Crystal  Space group  Case  Theory  Remark  Result  experiment
Sr2RuSnO6  I4/m  -  MACE-MPA-0 (machine-learned potential)  -  enthalpy of formation -2.10 eV atom⁻¹  -
RhBi  -  film, in (10-10) orientation,, about 7 Å thick, with Sn for the outermost Bi  RPBE  -  computed E_g 0.00 eV  -
Cs2AgInBrCl5  I4mm  -  PBE  -  computed E_g 0.70 eV  -
Cd4SSeTe2  R3m, No. 160  (11-20) facet, 4.4 Å film  HSE06  -  ionization potential (IP) 6.13 eV  -
delta′-Ti2N  -  (110) facet, 5.8 Å film  SevenNet-l3i5 (machine-learned potential)  -  surface energy 1.97 J/m2  -
orthorhombic Sb2Se3  Pnma  -  r²SCAN+D3(BJ)  -  effective mass of electrons 0.45 m_e  electron mass = 2.2 m_e
LiCa2Mg2B3N6  Fmmm, No. 69  -  PBEsol  -  enthalpy of formation -1.02 eV atom⁻¹  -
InSb  Cmcm, No. 63  zinc on the indium site (Zn_In) (next to 6 Sb), 1 in 12  PBE  -  DOS near E_F (about ±0.4 eV) 0.405 states/eV per atom  -
SnGe4SeTe4  Cm, No. 8  neutral germanium monovacancy (V_Ge) (site 4 of 4), 30-atom cell, from the pure elements  PET-MAD-S 1.6 (machine-learned potential)  doubtful: it includes the strain energy of another functional's geometry  formation energy 0.16 eV  -
Cr2In  I4/mmm, No. 139  (110) facet, 8.5 Å film  r2SCAN  -  surface energy 1.44 J/m2  -
stishovite (SiO2)  -  (101) facet, 6.8 Å film  rVV10  -  computed E_g 4.34 eV  bulk SiO2 (P42/mnm): optical gap = 8.75 eV (single crystal, 290 K, optical absorption threshold)
C49 TiSi2  -  -  PBE  -  DOS near E_F (about ±0.2 eV) 0.260 states/eV per atom  -